Computed values

Within r2SCAN, BeCd2Zn2Te5 (space group Imm2) is found to have a lowest optical phonon at the zone centre (negative if imaginary) of 32.00 cm⁻¹, a mean electronic relative permittivity of 7.572 and a long-wavelength refractive index (mean over directions) of 2.752.
CaMgSF2 (space group P4mm) was studied in PET-MAD-S 1.6 (machine-learned potential), where its elastic constant C44 equals 24.26 GPa, its Poisson's ratio (Hill average) equals 0.315, its longitudinal speed of sound in a polycrystal equals 6.374 km/s, its transverse speed of sound in a polycrystal equals 3.316 km/s and its elastic Debye temperature equals 437.2 K.
La2NbAsO8 (space group I-4m2) (+1% biaxial strain in the (100) plane) was studied in evGW@r2SCAN, where its computed band gap equals 7.66 eV.
Within SevenNet-0 (machine-learned potential), Cd2HgSSe2 (space group #156) is found to have a bulk modulus of 46 GPa.
Within GFN1-xTB (tight binding), beta-Sn is found to have a volume of 22.2 Å³ per atom. In the lab, it shows a volume of 27.05 Å³/atom (diffraction).
MgC2 (magnesium carbide) (space group #136) was studied in HSE06, where its computed band gap equals 3.79 eV.
Within r2SCAN, YInCu (space group I4mm) is found to have a density of states within about 0.2 eV of the Fermi level of 0.565 states/eV per atom, a mean Fermi velocity of 5.349 10⁵ m/s, a Drude plasma energy (mean over directions) of 5.151 eV, a Drude plasma energy (in the basal plane) of 5.346 eV, a Drude plasma energy (along c) of 4.736 eV and a resistivity times mean free path, ρλ (mean over directions) of 13.17 10⁻¹⁶ Ω m².
Within r2SCAN, Cd3Hg3S2Se4 (space group #1) is found to have a computed band gap of 0.29 eV.
Within SevenNet-l3i5 (machine-learned potential), W2TaSi2C5 (space group #156) is found to have an elastic constant C44 of 30.49 GPa, a Poisson's ratio (Hill average) of 0.397, a longitudinal speed of sound in a polycrystal of 5.985 km/s, a transverse speed of sound in a polycrystal of 2.475 km/s and an elastic Debye temperature of 362.6 K.
Within PBEsol, HfSH2 (space group #160) is found to have a shear modulus (Hill average) of 86.47 GPa, a Young's modulus (Hill average) of 212.9 GPa, an elastic constant C11 of 268.3 GPa, an elastic constant C12 of 81.63 GPa, an elastic constant C13 of 47.11 GPa and an elastic constant C33 of 299.1 GPa.
Within r2SCAN, LaYCu2In6 intermetallic (space group #38) is found to have a density of states within about 0.4 eV of the Fermi level of 0.284 states/eV per atom, a highest zone-centre vibration of the computed cell of 231.3 cm⁻¹ and an energy of mixing from LaCuIn3 and YCuIn3 in the I4mm structure of 4.923 meV/atom.
Within PET-OMat-S+D3(BJ) (machine-learned potential), BaSb2O6 (space group #55) is found to have a volume of 13.9 Å³ per atom. Experiment gives BaSb2O6 (P-31m) a volume of 15.59 Å³/atom (294 K, diffraction).
VTaO4 (vanadium tantalum oxide) (space group #22) was studied in HISS (remark: not the ground state), where its largest spin moment on one atom equals 1.642 μB.
Ag2ScBO4 (space group #82) was studied in r2SCAN, where its lowest optical phonon at the zone centre (negative if imaginary) equals 62.28 cm⁻¹, its mean electronic relative permittivity equals 4.581 and its long-wavelength refractive index (mean over directions) equals 2.140.
wurtzite GaP (+1.2% (10-10) biaxial strain) was studied in r2SCAN, where its energy relative to the unstrained cell equals 3.387 meV/atom and its mean in-plane stress, positive in tension equals 2.319 GPa.
MgHg4Se5 (magnesium mercury selenide) (space group #119) (in the unit cell of MgHg4S5) was studied in HISS, where its computed band gap equals 1.00 eV.
Fe2Pt3 intermetallic (space group #139) (in the unit cell of Fe2Ni3) was studied in r2SCAN, where its net magnetic moment equals 1.28 μB per atom.
InGaBAs3 (space group #44) was studied in PBEsol, where its lowest optical phonon at the zone centre (negative if imaginary) equals 51.12 cm⁻¹.
NiPtCuAl intermetallic (space group #47) (in the unit cell of AgPtCuAl) was studied in HSE06, where its net magnetic moment equals 0.21 μB per atom.
Within PET-OMat-S (machine-learned potential), LiInS2 (lithium indium sulfide) (space group #115) is found to have a volume of 23.2 Å³ per atom. When LiInS2 (Pna21) is measured, the volume is 22.43 Å³/atom (diffraction).
BaCaAuP (barium calcium gold phosphide) (space group #216) was studied in PET-OMAD-S (machine-learned potential), where its formation energy equals -0.83 eV per atom.
Hf2SeS (space group #74) was studied in PET-OMat-S (machine-learned potential) (remark: without LO-TO splitting), where its highest zone-center phonon frequency equals 295 cm⁻¹.
Zr2VAl3 (space group R-3m) (-2.4% uniaxial strain along [0001]) was studied in TM, where its density of states within about 0.2 eV of the Fermi level equals 0.917 states/eV per atom, its spin polarisation near the Fermi level equals -8.02 % and its largest spin moment on one atom equals 0.407 μB.
Within PBEsol, FrKI2 (francium potassium iodide) (space group #166) ((0001) plane strained biaxially by +3%, remaining dimensions unchanged) is found to have a lowest optical phonon at the zone centre (negative if imaginary) of 41.20 cm⁻¹, a mean electronic relative permittivity of 2.889, a long-wavelength refractive index (mean over directions) of 1.700 and a birefringence (extraordinary less ordinary index) of 0.009.
LaNi2AsN (space group #63) was studied in SOGGA11 (remark: doubtful: the cell isn't fully relaxed), where its density of states within about 0.4 eV of the Fermi level equals 0.733 states/eV per atom.
Within r2SCAN, La2MgZnN (lanthanum magnesium zinc nitride) (space group #123) (at p = 4.5 GPa) (remark: without LO-TO splitting) is found to have a highest zone-center phonon frequency of 585 cm⁻¹.
Within HSE06, Ta2VMoGa2 intermetallic (space group #115) (remark: without LO-TO splitting) is found to have a highest zone-center phonon frequency of 312 cm⁻¹.
Within r2SCAN, NbRh2Cu intermetallic (space group #123) is found to have a lowest optical phonon at the zone centre (negative if imaginary) of 136.4 cm⁻¹.
CaIn2S3O (space group #8) was studied in r2SCAN, where its bulk modulus equals 61 GPa.
Within PBEsol, rhombohedral BaBiO3 (remark: doubtful: the gap is so narrow that the bands may be crossed or inverted) is found to have a computed band gap of 0.11 eV.
Within PBEsol+DMFT, delafossite PdCoO2 (+2.4% (0001) biaxial strain) is found to have a largest lasting moment of a d shell in the paramagnet of 0.059 μB, a largest instantaneous moment of a d shell of 1.039 μB and a mass enhancement of the quasiparticles of 1.244.
MgRuAs (magnesium ruthenium arsenide) (space group #189) was studied in SCAN (remark: doubtful: it includes the strain energy of another functional's geometry), where its formation energy equals -0.44 eV per atom.